DFT (PBE) predicts that Dy2Ge3Ni6 (P-62m, hexagonal) has a V/N of 15 Å^3/atom. PET-OMat-S (machine-learned potential) predicts that Zr2WPtSi4 (Pm) has a bulk modulus of 152 GPa. DFT (PBEsol) predicts that Pd2Pt (Cmcm, orthorhombic) (at 8 GPa) has a V/N of 14 Å^3/atom. PW91 gives Hf2SnSiO8 (Pm) an average electron effective mass of 0.43 m_0. rev-vdW-DF2 gives CdPb4SeTe4 (R3m, rhombohedral) an average electron effective mass of 0.17 m_0. GFN1-xTB (tight binding) predicts that WZ AlAs ((10-10)-plane biaxial strain: -2%) (remark: without LO-TO splitting) has a highest optical phonon frequency at Γ of 366 cm-1. In the lab, unstrained AlAs (zinc blende, F-43m) shows a highest zone-centre phonon of 363 cm⁻¹ (Raman). DFT (PBE) gives ordered PbHf0.5Zr0.5O3 (R3m, rhombohedral) (at 1.5 GPa) an average electron effective mass of 0.36 m_0. DFT (PBEsol) gives ordered Sn0.5Ge1.5SiN4 (Pm, monoclinic) (remark: doubtful: it includes the strain energy of another functional's geometry) a formation energy per atom of -0.4 eV/atom. MACE-MPA-0 (machine-learned potential) gives Ge2NiPd (Pmn21, orthorhombic) ((010)-plane biaxial strain: -2.4%) a V/N of 15 Å^3/atom. PET-MAD-S 1.6 (machine-learned potential) gives BrCsGeI2 (P4/mmm, tetragonal) a V/N of 39 Å^3/atom. GFN1-xTB (tight binding) gives AsGa (P63/mmc, hexagonal) a θD from the mean sound velocity of 200.8 K. In the lab, AsGa (F-43m) shows a Debye temperature of 347 K (calorimetric, heat capacity from 1 to 30 K). PET-OMat-S (machine-learned potential) gives N4NbW2Zr (Pmm2, orthorhombic) ((001)-plane biaxial strain: -1.5%) a V/N of 11 Å^3/atom.